Calculated properties

We ran r2SCAN+rVV10 on C$_4$H$_8$Br$_2$CdN$_8$ [P2$_1$/c, #14] and found that its calculated bandgap energy is 4.03 eV.
When NaAlP2O7 [P21/c] is calculated with r2SCAN, the atomic volume is 10.9 Å³ per atom. In the lab, it shows a volume of 10.93 Å³/atom (diffraction).